Computed values

Task: estimate the LDA+U result for GdGa3O6 (R3) (+1.2% uniaxial strain along [0001]).
Answer: highest spin moment of any atom 6.861 μB

Task: estimate the WC result for CaGe (Cmcm) (remark: doubtful).
Answer: mean Fermi speed 3.765 10⁵ m/s

Task: estimate the rVV10 result for SnSbTe3 (P21/m) (on the lattice of GeSbTe3).
Answer: theoretical bandgap energy 0.00 eV

Q: What does LDA (VWN) give for Sc3VO4Br4 (Fmm2)?
A: The total magnetic moment per atom is 0.17 μB per atom.

Q: What does r²SCAN give for SrCaMgS3 (C2/c)?
A: The enthalpy of formation is -2.14 eV atom⁻¹.

Task: estimate the GGA-PBEsol result for Li2BeSi (F-43m) (remark: doubtful: two programs disagree under PBEsol).
Answer: direction-averaged lattice contribution to the thermal conductivity at 300 K 9.852 W/mK and Tr(κ_L)/3 at 300 K with zero isotopic mass variance 10.25 W/mK

Q: What does r²SCAN give for Ca2Pd2Ag (C2/m)?
A: The density of states N(E) averaged over approximately E_F ± 0.4 eV is 0.319 states/eV per atom and the frequency of the highest optical mode at Γ in the computed cell is 215.7 cm⁻¹.

Task: estimate the r2SCAN+rVV10 result for Au3Sn2Pb (R32).
Answer: mean atomic volume 23.4 Å^3/atom

Task: estimate the DFT-LDA result for TaTi2MoP4 (Pmm2).
Answer: total magnetic moment per atom 0.03 μB per atom

Q: What does r²SCAN give for MgTiRu2 (P4/mmm) (on the lattice of MgVRu2)?
A: The density of states N(E) averaged over approximately E_F ± 0.2 eV is 0.864 states/eV per atom, the mean Fermi speed is 4.222 10⁵ m/s, the Drude ħω_p (rms average over x, y and z) is 6.380 eV, the ab-plane unscreened plasma frequency is 6.493 eV, the Drude plasma energy ħω_p along the c axis is 6.148 eV and the mean ρ_0 × λ over crystal directions is 6.898 10⁻¹⁶ Ω m².

Task: estimate the HSE result for Ba2ZrSnO6 (Fm-3m) (at 3 GPa).
Answer: theoretical bandgap energy 6.10 eV
Experimentally, BaZr0.5Sn0.5O3 (alloy, Pm-3m) at ambient pressure has a band gap of 4.2 eV (UV-vis diffuse reflectance at room temperature).

Q: What does HISS give for BaMn2Bi2 (I4/mmm) (at 1 GPa)?
A: The total magnetic moment per atom is 0.00 μB per atom.

Q: What does SOGGA give for YPd2Sn (Fm-3m)?
A: The density of states N(E) averaged over approximately E_F ± 0.2 eV is 0.508 states/eV per atom and the mean Fermi speed is 5.082 10⁵ m/s.

Task: estimate the PET-OMat-S (machine-learned potential) result for SrMoF6 (P312).
Answer: elastic stiffness constant C44 27.41 GPa, isotropic Poisson ratio (VRH) 0.327, longitudinal wave velocity of the polycrystalline aggregate 3.424 km s⁻¹, S-wave velocity of the polycrystalline material 1.737 km s⁻¹ and Debye temperature Θ_D from the average sound velocity 221.7 K

Task: estimate the r2SCAN-L result for Sc2MgO4 (R3m).
Answer: enthalpy of formation -3.40 eV atom⁻¹

Q: What does HSE give for AlBN2 (Pmc21) (-0.5% biaxial strain in the (001) plane)?
A: The theoretical direct band gap is 6.154 eV.

Task: estimate the HSE result for GeSb2Se4 (R-3m).
Answer: theoretical bandgap energy 0.42 eV

Task: estimate the r2SCAN+rVV10 result for δ-AuSn.
Answer: density of states N(E) averaged over approximately E_F ± 0.4 eV 0.316 states/eV per atom

Task: estimate the GGA-PBEsol result for Ba2RhVO6 (Fm-3m) (remark: doubtful: the gap is so narrow that the bands may be inverted).
Answer: electron band mass 0.32 m0

Q: What does PET-OMat-S (machine-learned potential) give for Y2Pt2Cu (Immm)?
A: The G_Hill is 30.76 GPa, the Hill Young's modulus E_H is 84.34 GPa, the isotropic Poisson ratio (VRH) is 0.371, the longitudinal wave velocity of the polycrystalline aggregate is 3.817 km s⁻¹, the S-wave velocity of the polycrystalline material is 1.728 km s⁻¹ and the Debye temperature Θ_D from the average sound velocity is 212.4 K.

Q: What does M11-L give for Fr2NbSeCl5 (I4mm)?
A: The theoretical bandgap energy is 1.86 eV.

Q: What does DFT-LDA give for AlB2 (P6/mmm)?
A: The mean atomic volume is 8.2 Å^3/atom.

Q: What does r²SCAN give for La2Ge2Se (R-3m) (on the lattice of La2Ge2Te)?
A: The lowest optical-branch frequency at the BZ center (negative for an imaginary mode) is 70.24 cm⁻¹.

Task: estimate the r2SCAN+rVV10 result for TaCo2Al (P4/mmm).
Answer: density of states N(E) averaged over approximately E_F ± 0.2 eV 0.633 states/eV per atom and mean Fermi speed 4.181 10⁵ m/s

Task: estimate the PET-MAD-S 1.6 (machine-learned potential) result for CaInSeS (R3m).
Answer: lowest optical-branch frequency at the BZ center (negative for an imaginary mode) 66.41 cm⁻¹

Q: What does r2SCAN+D3(BJ) give for HfPt2SSe5 (P3m1)?
A: The theoretical direct band gap is 0.995 eV.

Task: estimate the r²SCAN result for In3AsS3 (Cm) (+3% uniaxial strain along [001]).
Answer: strain energy 3.785 meV/atom and axial stress under uniaxial loading (tensile positive) 1.447 GPa

Q: What does GGA-PBEsol give for Cs2TeCl4Br2 (I4/mmm)?
A: The mean electronic dielectric constant ε_∞ is 3.655, the long-wavelength index of refraction (isotropic average) is 1.912 and the extraordinary minus ordinary refractive index is 0.098.

Q: What does LAK give for YIn2ScN4 (Pm)?
A: The theoretical bandgap energy is 1.51 eV.

Q: What does HSE give for L10 MnPd (-2.25% uniaxial strain along [110], other dimensions held)?
A: The density of states N(E) averaged over approximately E_F ± 0.4 eV is 0.320 states/eV per atom, the frequency of the highest optical mode at Γ in the computed cell is 215.5 cm⁻¹, the highest spin moment of any atom is 4.494 μB, the strain energy is 5.357 meV/atom and the axial stress under uniaxial loading (tensile positive) is -5.162 GPa.
In the lab, unstrained MnPd (CuAuI type, P4/mmm) shows an ordered moment of 4.4 μB (for Mn, 298 K, neutron diffraction).

Q: What does HSE give for WTiC2 (P31m)?
A: The density of states N(E) averaged over approximately E_F ± 0.4 eV is 0.289 states/eV per atom, the G_Hill is 96.60 GPa, the Hill Young's modulus E_H is 258.1 GPa, the elastic stiffness constant C11 is 344.0 GPa, the elastic stiffness constant C12 is 207.0 GPa and the elastic stiffness constant C13 is 189.4 GPa.

Task: estimate the HSE06+D3(BJ) result for CuC2NH2Br (P-1) (-1.2% biaxial strain in the (010) plane).
Answer: theoretical bandgap energy 2.18 eV